First-principles data

When ordered CdSe$_{0.5}$Te$_{0.5}$ [#160] (+1% isotropic strain within the (0001) plane) is calculated with DFT-PBEsol, the V/N is 31.5 Å³ per atom.
We ran DFT-PBE on TiSi2-type titanium digermanide and found that its lattice constant a is 5.070 angstrom, its unit cell dimension b is 8.661 angstrom, its unit-cell parameter c is 8.831 angstrom, its volumetric mass density is 6.617 g/cm^3, its mean nearest-neighbor separation is 2.641 angstrom and its shortest Ti nearest-neighbor distance is 2.641 angstrom. Experiment gives TiGe2 (Fddd) a = 8.611, b = 5.031, c = 8.789 Å (powder XRD, on the paper's own axes) and a density of 6.69 g/cm³ (TiSi2 type, X-ray).
We ran DFT-HSE06 on PbBi2RuO6 [R32] (at 6 GPa) and found that its net magnetization is 0.20 μ_B/atom.
When ordered ReS1.5Se0.5 [P-3m1, No. 164] is calculated with optB86b-vdW (remark: doubtful: it includes the strain energy of another functional's geometry), the E$_f$ is -0.33 eV per atom.
We ran DFT-PBE on BaSrTi2O6 [Cm] (-1.5% biaxial strain in the (001) plane) and found that its electron band mass is 0.66 m0.
We ran DFT-PBEsol on GaAlSc$_2$P$_4$ [#156] and found that its electron band mass is 1.57 m0.
We ran DFT-PBEsol on Cu$_2$TiSc [#123] (-1.2% isotropic strain within the (001) plane) and found that its D(E) averaged from about 0.2 eV below to about 0.2 eV above E$_F$ is 1.103 states/eV per atom, its mean Fermi velocity ⟨v$_F$⟩ is 2.391 10⁵ m/s, its spin polarization near the Fermi level is 19.42 %, its highest spin moment of any atom is 0.358 Bohr magnetons, its E$_{strain}$ is 2.168 meV atom⁻¹ and its half-trace of the in-plane stress tensor (compression negative) is -1.809 GPa.
We ran LAK on a freestanding sheet of bismuth sulphide and found that its ionization potential is 6.84 eV.
We ran DFT (LDA) on ZnSnSeTe [#6] and found that its lowest zone-center optical phonon frequency (negative if imaginary) is 42.13 1/cm.
When HgSb$_3$ [#221] is calculated with DFT (LDA), the V/N is 25.4 Å³ per atom.
When Pb$_2$RbCsI$_6$ [#123] is calculated with DFT-PBEsol (remark: without LO-TO splitting), the maximum zone-center phonon frequency (no LO-TO splitting) is 119 1/cm.
We ran DFT-PBEsol on Al$_2$YLaO$_6$ [#123] ([001] axis strained uniaxially by -0.8%) and found that its V/N is 10.3 Å³ per atom.
We ran DFT-PBE on ZnCd$_2$Te$_3$ [#36] (-1% isotropic strain within the (010) plane) and found that its electron band mass is 0.07 m0.
When AlLuGa$_2$O$_6$ [#146] is calculated with DFT-r2SCAN (remark: doubtful: it includes the strain energy of another functional's geometry), the E$_f$ is -2.74 eV per atom.
When cubic caesium lead chloride [#221] (+1.6% isotropic strain within the (111) plane) is calculated with GLLB-SC, the computed lowest direct band-gap energy E$_{dir}$ is 3.304 eV.
When ordered Si$_{0.5}$Ge$_{0.5}$ [#119] is calculated with DFT-PBEsol, the V/N is 21.3 Å³ per atom.
We ran DFT-PBE on VNbS4 [Cmmm] (+3% biaxial strain in the (001) plane) and found that its net magnetization is 0.19 μ_B/atom.
When RuNiGe2 [P21] (at 12 GPa) is calculated with DFT (LDA), the computed bandgap energy is 0.00 eV.
We ran DFT (LDA) on TiBi$_2$MgO$_6$ [#146] (+0.8% isotropic strain within the (0001) plane) and found that its ε$_⊥$ (normal to the (0001) plane) is -0.588 %.
When NbLaSr$_2$O$_6$ [#25] (-3% isotropic strain within the (001) plane) is calculated with PBE0@PBE, the computed lowest direct band-gap energy E$_{dir}$ is 5.253 eV.
When purple plague (AuAl2) [Fm-3m] (at 12 GPa) is calculated with DFT-PBEsol, the lattice constant a is 5.833 angstrom, the volumetric mass density is 8.398 g/cm^3, the mean nearest-neighbor separation is 2.526 angstrom, the minimum first-shell distance around Au is 2.526 angstrom, the maximum distance from Au to its first-shell neighbors is 2.526 angstrom and the relative volume change is -8.182 %. When AuAl2 (fluorite type, Fm-3m) at ambient pressure is measured, a = 6.01 Å. When AuAl2 (fcc, Fm-3m) at ambient pressure is measured, the density is 7.71 g/cm³ (X-ray density from lattice constant).
We ran DFT-PBE on NbTaY$_2$O$_8$ [#21] (under an applied pressure of 3 GPa) and found that its lattice constant a is 5.662 angstrom, its unit cell dimension b is 11.00 angstrom, its unit-cell parameter c is 5.661 angstrom, its volumetric mass density is 5.461 g/cm^3, its mean nearest-neighbor separation is 2.016 angstrom and its minimum first-shell distance around O is 1.964 angstrom.
We ran DFT (LDA) on VZr$_2$HfN$_4$ [#25] (ferromagnetic order) and found that its net magnetization is 0.08 μ_B/atom.
We ran DFT-PBE on Ni$_3$PtGeSi$_3$ [#6] ([001] axis strained uniaxially by +3%) and found that its lattice constant a is 5.292 angstrom, its unit cell dimension b is 3.417 angstrom, its unit-cell parameter c is 6.001 angstrom, its volumetric mass density is 8.080 g/cm^3, its mean nearest-neighbor separation is 2.350 angstrom and its minimum first-shell distance around Ge is 2.333 angstrom.